CaZn2Sb2 (P-3m1): theory against experiment

Debye temperature. Experiment gives 234 K (trigonal CaAl2Si2 type, calorimetric, specific heat). Calculations give 210 K with r²SCAN+rVV10.

Longitudinal speed of sound. Experiment gives 3.903 km/s (polycrystal). Calculations give 3.76 km/s with r²SCAN+rVV10.

Band gap. In the lab it is 0.26 eV (polycrystal, thermal gap from the Seebeck maximum). Calculations give 0.00 eV with TPSS, 0.15 eV with r²SCAN+rVV10, 0.00 eV with LDA, 0.51 eV with HSE, 0.00 eV with PBE+SOC, 0.00 eV with PW91, 0.24 eV with HSE06 with spin-orbit coupling, 0.17 eV with r²SCAN+D4, 0.00 eV with GGA-PBEsol, 0.00 eV with PBE+D3(BJ), 0.13 eV with r²SCAN, 0.00 eV with SCAN, 0.68 eV with GW (G0W0 from HSE06) and 0.00 eV with GGA-PBE.